Simulation summary

Formula, Space group, Theory, Remark, Result, lab value
tetragonal Pd4Hg5Te (palladium mercury telluride), "P-4m2, no. 115", r2SCAN+rVV10, -, bulk modulus 98 GPa, -
rhombohedral Ca2Mg3CdNiS7, "R3m, no. 160", DFT-HSE06, the magnetic order is undecided, net magnetic moment 0.14 μB per atom, -
Bi2GeTe4, R-3m, r2SCAN+rVV10, -, volume 32.5 Å³ per atom, volume = 29.61 Å³/atom (diffraction)
monoclinic ScIn5S4 (scandium indium sulfide), "Pm, no. 6", r2SCAN+rVV10, -, formation energy -0.87 eV per atom, -